rhombohedral ordered Mg0.25Cd0.75S (R3m) was studied in MS1, where its calculated band gap equals 1.90 eV.
orthorhombic TiNiGe (Pnma) (-1.5% biaxial strain parallel to (001)) was studied in r²SCAN (remark: without LO-TO splitting), where its highest-frequency Γ mode without LO–TO splitting equals 325 cm⁻¹.
Within GGA-PBEsol, FeCu2Ga4 (I4/mmm) (-3% biaxial strain in the (100) plane) is found to have an atomic volume of 13.2 Å³ per atom.
TaZrCN (P63mc) was studied in GGA-PBEsol, where its formation energy per atom equals -1.16 eV/atom.
orthorhombic LaRuRh (Imma) was studied in GGA-PBEsol, where its density of states within about 0.2 eV of the Fermi energy equals 0.789 states/eV per atom, its G_VRH equals 46.54 GPa, its VRH Young's modulus equals 126.9 GPa, its Voigt-Reuss-Hill Poisson ratio ν_VRH equals 0.363, its longitudinal wave velocity of the polycrystalline aggregate equals 4.575 km/s and its polycrystalline shear wave velocity equals 2.119 km/s.
Experiment gives V2AlC (P63/mmc) a formation enthalpy of -188.3 kJ/mol, or -0.4879 eV/atom (298 K, from measured equilibrium temperature). Within HSE, rhombohedral vanadium aluminum carbide (R-3m) (remark: doubtful: it includes the strain energy of another functional's geometry) is found to have a formation energy per atom of -0.54 eV/atom.
tetragonal barium disulfide (I4/mcm) (under biaxial strain of +1.5% in the (001) plane, other dimensions fixed) was studied in GGA-PBEsol, where its energy difference ΔE with respect to the unstrained lattice equals 3.918 meV atom⁻¹ and its mean in-plane stress σ_∥ (positive = tensile) equals 1.603 GPa.
Sb4O4SeS (Pm) was studied in rVV10, where its formation energy per atom equals -0.94 eV/atom.
In experiments on In0.25Ga0.75N (alloy, P63mc), the band gap is 2.55 eV (film, 105 nm, 295 K, optical transmission). orthorhombic ordered In0.25Ga0.75N (Amm2) was studied in DD-r²SCANH, where its calculated band gap equals 2.04 eV.
Within GGA-PBEsol, tetragonal LaTiAu2Zn (I-4m2) is found to have a density of states within about 0.2 eV of the Fermi energy of 0.980 states/eV per atom, a G_VRH of 23.06 GPa, a VRH Young's modulus of 64.46 GPa, an elastic tensor component C11 of 116.1 GPa, an elastic tensor component C12 of 100.9 GPa and an elastic tensor component C13 of 92.10 GPa.
Experiment gives unstrained HfO2 (P21/c) a volume of 11.53 Å³/atom (diffraction). Within GGA-PBEsol, rutile hafnium dioxide (-1% biaxial strain parallel to (001)) is found to have an atomic volume of 12.2 Å³ per atom.
Within SevenNet-0 (machine-learned potential), rhombohedral ordered In0.4Al0.6As0.4Sb0.6 (R3m) (fixed In2Ga3As2Sb3 cell) (remark: without LO-TO splitting) is found to have a highest-frequency Γ mode without LO–TO splitting of 308 cm⁻¹.
tetragonal Mg2ZnO3 (I4/mmm) (uniaxial [001] strain of +1.6%, laterally clamped) was studied in HSE, where its calculated direct band gap equals 5.013 eV.
Within PET-OMat-S (machine-learned potential), tetragonal Zr8Ni3Ge (P422) (remark: without LO-TO splitting) is found to have a highest-frequency Γ mode without LO–TO splitting of 228 cm⁻¹.
monoclinic MgWSe4 (C2/c) was studied in r²SCAN+rVV10 (remark: without LO-TO splitting), where its highest-frequency Γ mode without LO–TO splitting equals 304 cm⁻¹.
InNbO4 (Pnc2) was studied in r²SCAN+D3(BJ), where its static ε_r equals 19.2.
tetragonal TaVRu2 (P4/mmm) (fixed ZrVRu2 cell) was studied in GGA-PBEsol, where its magnetic moment equals 0.35 μ_B/atom.
Within SOGGA11-X, titanite-type CaGe2O5 (C2/c) (+2% biaxial strain parallel to (001)) is found to have a calculated direct band gap of 6.573 eV.
tetragonal Li2PbGeSe4 (I-42m) was studied in r²SCAN, where its unit-cell edge length a equals 6.864 angstrom, its cell parameter along the c axis equals 8.148 angstrom, its density ρ equals 5.273 g/cm³ and its average nearest-neighbor distance ⟨d_NN⟩ equals 2.518 angstrom.
In the lab, unstrained BiNbO4 (phase not stated) shows a band gap of 2.6 eV. orthorhombic bismuth niobate (Cmc2_1) (under uniaxial strain of +2.25% in the [010] direction) was studied in r²SCAN+D3(BJ), where its calculated band gap equals 2.73 eV.
Within OFR2, cubic HfRuCoSi (F-43m) is found to have a formation energy per atom of -0.61 eV/atom.
GaBAsSb (Pmm2) was studied in r²SCAN, where its formation energy per atom equals 0.10 eV/atom.
Within GFN1-xTB (tight binding), tetragonal Ga3P2As (I-4m2) (-1% biaxial strain parallel to (001)) is found to have an atomic volume of 22.7 Å³ per atom.
trigonal Zr2Ru3Sn (P-3m1) was studied in PET-OMat-S (machine-learned potential), where its elastic tensor component C44 equals 96.15 GPa, its Voigt-Reuss-Hill Poisson ratio ν_VRH equals 0.284, its longitudinal wave velocity of the polycrystalline aggregate equals 5.560 km/s, its polycrystalline shear wave velocity equals 3.052 km/s and its Θ_D (elastic) equals 392.9 K.